Benchmark for PrO2 (Fm-3m)

Volume: calculated: PBE 15.6 Å³/atom; PET-OMat-S (machine-learned potential) 15.6 Å³/atom; AM05 15.11 Å³/atom | expt.: 13.08 Å³/atom (diffraction)
Lattice constant a: calculated: PBE 5.721 Å | expt.: 5.41 Å (C1, cubic); 5.392 Å (fluorite, 298 K); 5.39 Å (fluorite type (C1)); 5.393 Å (fluorite, powder, diffraction)